At the LDA level, 1T-platinum ditelluride (-2% (0001) biaxial strain) (remark: doubtful: it relaxed to a cell whose proportions differ from the given one's by over 8%) shows a volume of 24 Å³ per atom. In experiments on unstrained PtTe2 (P-3m1), the volume is 24.43 Å³/atom (diffraction).
At the HSE level, Sc₂Se₂Te (space group Immm) shows a mean electron mass of 0.52 electron masses.
At the HSE level, MgZn2SeTe2 (space group P3m1) shows a calculated smallest direct gap of 1.498 eV and a hole mass (harmonic mean over directions) of 0.332 m_e.
According to PET-OMat-S (machine-learned potential), Mn₂Ni₃ (space group R3̄m) (-3.6% (101̄0) biaxial strain) has an energy relative to the unstrained cell of 35.95 meV/atom and a mean in-plane stress, positive in tension of -15.87 GPa.
At the HSE level, BiY2FeO6 (space group R3) (remark: not the ground state; doubtful: two programs disagree under PBEsol) shows a calculated band gap of 2.8 eV.
At the r2SCAN+D3(BJ) level, C₅H₄F₂OS₂ (space group C2/c) (+1.5% (100) biaxial strain) shows a volume of 13 Å³ per atom.
According to rev-vdW-DF2, PtN₂O₂ (space group R3̄m) has an extinction coefficient at 193 nm of 0.937.
According to HSE, Ca₈Pd (space group Fm3̄m) has a lowest optical phonon at the zone centre (negative if imaginary) of 64.57 cm⁻¹.
According to HSE, Sc₇Ni₂Te₂ (space group Imm2) has an energy of formation of -0.7 eV per atom.
At the OFR2 level, Y3GaSe2 (space group Immm) (at 1.5 GPa) shows a density of states within about 0.2 eV of the Fermi level of 0.220 states/eV per atom.
At the r²SCAN level, Zr6CBi (space group R-3) (on the lattice of Zr6CSb) shows a bulk modulus of 117 GPa.
According to B3PW91, C2H12B2N2 (space group P21/c) has a calculated smallest direct gap of 8.217 eV.
At the HSE level, VZr₃Se₅Te₃ (space group P3m1) shows a calculated band gap of 0.0 eV.
At the LDA level, AgPt4Zn3 (space group I4/mmm) (on the lattice of MgPt4Zn3) shows a density of states within about 0.2 eV of the Fermi level of 0.262 states/eV per atom.
At the PET-OMat-S (machine-learned potential) level, Hf₃Zr₃PtLi (space group R3) shows a volume of 20 Å³ per atom.
At the r2SCAN+rVV10 level, HfPt2Se5Te (space group P3m1) shows a density of states within about 0.2 eV of the Fermi level of 0.105 states/eV per atom, a shear modulus (Hill average) of 26.57 GPa, a Young's modulus (Hill average) of 65.09 GPa, an elastic constant C11 of 141.6 GPa, an elastic constant C12 of 38.20 GPa and an elastic constant C13 of 20.67 GPa.